First-principles data

Experiment gives Zn3P2 (P42/nmc) a band gap of 1.5 eV (300 K, direct). We ran vdW-DF-cx on tetragonal Zn3P2 and found that its calculated band gap is 0.27 eV. Experiment gives TlTaS3 (Pnma) a band gap of 0.78 eV (chain structure of edge-sharing double octahedra, powder, optical measurement). When TlTaS3 (Pnma, no. 62) (at the r2SCAN geometry) is calculated with DD-RSH-CAM with spin-orbit coupling, the calculated band gap is 1.16 eV. When Re2O7 (P212121, no. 19) is calculated with optB88-vdW, the calculated band gap is 2.74 eV. Experimentally, GeI2 (P-3m1) has a band gap of 2.59 eV (optical measurement). We ran B3LYP on CdI2-type GeI2 (P-3m1, no. 164) (structure from r2SCAN with the rVV10 vdW correction) (remark: it relaxed far from the starting structure) and found that its calculated band gap is 3.06 eV. We ran HSE06 on spinel CdIn2O4 (Fd-3m, no. 227) (at the r2SCAN geometry) and found that its calculated band gap is 2.52 eV. In the lab, Na6Si3OS8 (monoclinic) shows a band gap of 3.57 eV. We ran HSE06 on Na6Si3OS8 (P21/c, no. 14) (at the r2SCAN geometry) and found that its calculated band gap is 4.59 eV. We ran r2SCAN+rVV10 on Ag2VI3O11 (Pbca) and found that its calculated band gap is 0.96 eV. Experiment gives KSb (P21/c) a band gap of 0.9 eV. We ran G0W0@r2SCAN, plus r2SCAN's shift by spin-orbit coupling on KSb (P21/c, no. 14) (structure from r2SCAN with the rVV10 vdW correction) and found that its calculated band gap is 1.52 eV. When CsBa2SnS4Cl (α, monoclinic) is measured, the band gap is 2.6 eV. When CsBa2SnS4Cl (P21/c, no. 14) (structure from r2SCAN with the rVV10 vdW correction) is calculated with HSE06 with spin-orbit coupling, the calculated band gap is 3.73 eV. Experiment gives CsAuI3 (I4/mmm) an optical gap of 1.31 eV (distorted perovskite, optical reflectivity). We ran G0W0@r2SCAN on tetragonal CsAuI3 perovskite (I4/mmm, no. 139) (structure from r2SCAN with the rVV10 vdW correction) and found that its calculated band gap is 0.89 eV. In the lab, Cs2HgSn3S8 (P212121) shows a band gap of 2.72 eV (orthorhombic). When Cs2HgSn3S8 (P212121, no. 19) is calculated with LAK, the calculated band gap is 2.24 eV. When monoclinic CaSi2O5 is calculated with HSE06+D3, the calculated band gap is 7.17 eV. As measured, PbBiO2Cl (Cmcm) has an optical gap of 2.45 eV (at an unstated temperature, by diffuse reflectance, on a powder). We ran G0W0@r2SCAN on perite PbBiO2Cl (at the r2SCAN geometry) and found that its calculated band gap is 3.51 eV. When double perovskite Ba2ZnWO6 (at the r2SCAN geometry) is calculated with r2SCAN's gap plus its shift to 300 K, by r2SCAN's harmonic phonons, and in part a learned potential's expansion of a structure that it relaxed and DFT didn't, the calculated band gap is 2.88 eV. Experiment gives TlAsS2 (P21/c) a band gap of 2.25 eV (lorandite, single crystal, polarized optical spectroscopy). When lorándite TlAsS2 is calculated with HSEsol, the calculated band gap is 2.14 eV. In the lab, TlBiS2 (R-3m) shows a band gap of 0.4 eV. We ran r2SCAN+D4 on TlBiS2 (R-3m, no. 166) and found that its calculated band gap is 0.73 eV. In experiments on AgGaSe2 (I-42d), the band gap is 1.8 eV. When chalcopyrite AgGaSe2 (at the r2SCAN geometry) is calculated with DD-RSH-CAM with spin-orbit coupling, the calculated band gap is 1.79 eV. In experiments on Zr3N4 (I-43d), the band gap is 1.6 eV (cubic Th3P4 type, direct; spectroscopy combined with theory, soft X-ray spectroscopy). When c-Zr3N4 (I-43d, no. 220) (at the r2SCAN geometry) is calculated with mTASK, the calculated band gap is 1.34 eV. Experiment gives SrHfO3 (Pnma) a band gap of 6.1 eV (film, spectroscopic ellipsometry). We ran HSE06 on SrHfO3 (Pnma) (on the r2SCAN structure) and found that its calculated band gap is 5.81 eV. We ran PBE0 on Be4Si2O7(OH)2 (Cmc21, no. 36) and found that its calculated band gap is 8.50 eV. Measurements on Cs3Sb2Cl9 (P321) find a band gap of 2.96 eV (powder, diffuse reflectance). We ran CAM-B3LYP on trigonal Cs3Sb2Cl9 (P321, no. 150) (structure from r2SCAN with the rVV10 vdW correction) and found that its calculated band gap is 5.48 eV. We ran CAM-B3LYP on KBaB5O9 (P21/c, no. 14) (at the r2SCAN geometry) and found that its calculated band gap is 9.84 eV. When Cu2ZnGeSe4 (phase not stated) is measured, the band gap is 1.63 eV (direct). We ran HISS on stannite Cu2ZnGeSe4 (I-42m) (on the r2SCAN structure) and found that its calculated band gap is 1.22 eV. As measured, WSe2 (P63/mmc) has a band gap of 1.2 eV (2H). We ran evGW0 on 2H-WSe2 (P63/mmc, no. 194) (structure from r2SCAN with the rVV10 vdW correction) and found that its calculated band gap is 1.50 eV. In experiments on BiSI (Pnma), the band gap is 1.63 eV (band-edge photoluminescence peak at room temperature). When demicheleite-(I) (BiSI) (structure from r2SCAN with the rVV10 vdW correction) is calculated with CAM-B3LYP, the calculated band gap is 4.96 eV. As measured, Pb2Nb2O3(SeO3)4 (monoclinic) has a band gap of 3.15 eV. When Pb2Nb2O3(SeO3)4 (C2/c, no. 15) (at the r2SCAN geometry) is calculated with HSE06 with spin-orbit coupling, the calculated band gap is 3.82 eV. Experiment gives Tl3PS4 (Pnma) a band gap of 2.0 eV (from S K emission and absorption edges, error 0.2 eV, X-ray emission and absorption). When Tl3PS4 (Pnma, no. 62) is calculated with r2SCAN+rVV10, the calculated band gap is 2.20 eV. In experiments on CsIO3 (R3m), the band gap is 4.2 eV (powder). We ran r2SCAN0 on CsIO3 (R3m, no. 160) and found that its calculated band gap is 5.45 eV. As measured, Na2In2SiS6 (Cc) has a band gap of 3.27 eV (monoclinic). We ran DD-r2SCANH with spin-orbit coupling on Na2In2SiS6 (Cc) (on the r2SCAN structure) and found that its calculated band gap is 4.36 eV. In experiments on AgFeSe2 (I-42d), the band gap is 0.23 eV (chalcopyrite). When chalcopyrite AgFeSe2 is calculated with BLYP, the calculated band gap is 0.16 eV. Measurements on ZnS (F-43m) find a band gap of 3.54 eV (sphalerite, 298 K). When zinc-blende ZnS (F-43m) is calculated with HSEsol, the calculated band gap is 3.29 eV. Experimentally, HgCdSBr (orthorhombic) has a band gap of 2.41 eV. We ran HSE06 on HgCdSBr (Cmmm) and found that its calculated band gap is 0.00 eV.